DFT results

Pt2VDy (Pnma, #62) was studied in DFT (PBE), where its volume equals 18.5 Å³ per atom.
Within EAM (force field), CuNi (C2/m, #12) (under uniaxial strain of -1.2% in the [010] direction) is found to have a volume of 11.3 Å³ per atom.
Within MACE-MPA-0 (machine-learned potential), covellite CuS (P63/mmc) (+2.4% uniaxial strain along [0001]) is found to have a volume of 17.4 Å³ per atom. In experiments on unstrained CuS (P63/mmc), the volume is 17.01 Å³/atom (diffraction).
Li3NaH8N4 (C2, #5) (under 4.5 GPa pressure) was studied in DFT (PBEsol), where its volume equals 7.5 Å³ per atom.
Within DFT (PBE), TaTiSi4 (F222, #22) is found to have a volume of 14.4 Å³ per atom.
Within DFT (PBE), Ni6BSi2 (P-62m) (-1% biaxial strain in the (0001) plane) is found to have a volume of 10.3 Å³ per atom. When unstrained Ni6BSi2 (P-62m) is measured, the volume is 10.38 Å³/atom (diffraction).
Si3Ge3N8 (Pm, #6) (+0.5% isotropic strain within the (001) plane) was studied in DFT (PBE), where its volume equals 11.7 Å³ per atom.
Within DFT (PBEsol), MoW (R3, #146) (-1.2% isotropic strain within the (10-10) plane) is found to have a volume of 15.6 Å³ per atom.
Within RPBE, WTaC (P3m1, #156) is found to have a volume of 13.4 Å³ per atom.
Sn3Ge4C (P3m1, #156) (-2.25% isotropic strain within the (10-10) plane) was studied in DFT (PBE), where its volume equals 24.1 Å³ per atom.
Within SevenNet-0 (machine-learned potential), TeMoO6 (P4mm, #99) is found to have a volume of 14.2 Å³ per atom.
Within MACE-MPA-0 (machine-learned potential), CoKF3 (P4/mmm, #123) is found to have a volume of 14.3 Å³ per atom. Experiment gives CoKF3 (Pm-3m) a volume of 13.49 Å³/atom (diffraction).
FeCrSeTe (P3m1, #156) was studied in MACE-MPA-0 (machine-learned potential), where its volume equals 19.4 Å³ per atom.
B1 SiC was studied in r2SCAN+D3(BJ), where its volume equals 8.1 Å³ per atom. When SiC (24-layer polytype, R3m) is measured, the volume is 10.37 Å³/atom (diffraction).
Within DFT (PBEsol), Zn2HgBeTe4 (C2, #5) (+2.4% isotropic strain within the (001) plane) is found to have a volume of 28.8 Å³ per atom.
Within SevenNet-l3i5 (machine-learned potential), In2GeSiO7 (Cm, #8) is found to have a volume of 12.9 Å³ per atom.
Within DFT (LDA), Ta2NbTi2C5 (R3m, #160) is found to have a volume of 10.4 Å³ per atom.
Within DFT (r2SCAN), SnHfZn2O6 (R3, #146) (under 4 GPa pressure) is found to have a volume of 11.2 Å³ per atom.
Fe3SeTe2 (P4mm, #99) was studied in PBE+D3(BJ), where its volume equals 19.3 Å³ per atom.
Within DFT (PBEsol), TiWRuAl2 (I4mm) (+2% uniaxial strain along [100]) is found to have a volume of 14.7 Å³ per atom.
Within MACE-MPA-0 (machine-learned potential), Zn3MgS4 (Cm, #8) is found to have a volume of 21.0 Å³ per atom.
PbMg4SeTe4 (R3m) was studied in MACE-MPA-0 (machine-learned potential), where its volume equals 35.3 Å³ per atom.
AlTiN2 (P4/mmm, #123) was studied in DFT (r2SCAN), where its volume equals 9.0 Å³ per atom.
Within DFT (r2SCAN), tetragonal perovskite TiPbO3 is found to have a volume of 13.2 Å³ per atom. Experimentally, it has a volume of 12.66 Å³/atom (90 K, diffraction).